We ran AM05 on Ge3Si3N8 [R3] (+1.5% biaxial strain in the (0001) plane, other dimensions held) and found that its computed lowest direct bandgap is 2.797 eV. We ran revM06 on C24H15F6O8NS8 [P-1] and found that its computed lowest direct bandgap is 1.976 eV. We ran TASK on chalcopyrite-type CuPN2 ((100) in-plane biaxial strain of +1.6%) and found that its computed lowest direct bandgap is 2.641 eV. As measured, unstrained GeO2 (rutile, P42/mnm) has an optical gap of 5.35 eV (direct-allowed transition). We ran GW (G0W0@PBEsol) on alpha-cristobalite GeO2 [P41212] (-0.8% uniaxial strain along [110]) and found that its computed lowest direct bandgap is 6.004 eV. When Ag2ZnGeS2Se2 [Fmm2] (on the lattice of Ag2CdGeS2Se2) is calculated with r2SCAN meta-GGA, the computed lowest direct bandgap is 0.244 eV. We ran HSE06+D3 on orthorhombic SiS2 [#72] and found that its computed lowest direct bandgap is 4.503 eV and its median energy of optical excitations is 8.827 eV. We ran TASK on In4Al3P3As4 [#160] (pressure: 4.5 GPa) and found that its computed lowest direct bandgap is 2.258 eV. When Rb2GeClBr5 [I4mm] (+0.8% biaxial strain in the (001) plane) is calculated with PBEsol+D3, the computed lowest direct bandgap is 1.011 eV. We ran LMBJ on Li7TaO6 [#146] (strained +1.5% in shear between [11-20] and [1-100]) and found that its computed lowest direct bandgap is 6.404 eV. We ran HSE06+D3(BJ) on C14H18Br2N2Pd [#2] (pressure: 6 GPa) and found that its computed lowest direct bandgap is 3.957 eV. When CaZrN2 [#166] is calculated with HSE06 hybrid DFT, the computed lowest direct bandgap is 2.131 eV, the Hill-averaged shear modulus G_H is 135.2 GPa, the Young's modulus (Voigt–Reuss–Hill average) is 323.6 GPa, the C11 is 389.5 GPa, the C12 is 91.87 GPa and the C13 is 70.25 GPa. We ran HSE06 hybrid DFT on AgGa2S3I [Cm] and found that its computed lowest direct bandgap is 2.214 eV. When C6H8N2O2 [#14] (pressure: 8 GPa) is calculated with rVV10, the computed lowest direct bandgap is 2.001 eV. We ran HSE06 hybrid DFT on KNbO3 [P4mm] (+1.8% shear strain between [110] and [001]) and found that its computed lowest direct bandgap is 4.358 eV, its energy relative to the unstrained structure is -0.179 meV per atom and its τ_shear is 1.183 GPa. When InAlWO6 [#163] ((11-20) in-plane biaxial strain of +2.4%, no out-of-plane cell relaxation) is calculated with HSE06 hybrid DFT, the computed lowest direct bandgap is 4.059 eV. Experiment gives BaSrTi2O6 (alloy, Pm-3m) a smallest direct gap of 3.96 eV (film, optical transmittance). When BaSrTi2O6 [#8] is calculated with LDA+U, the computed lowest direct bandgap is 2.591 eV.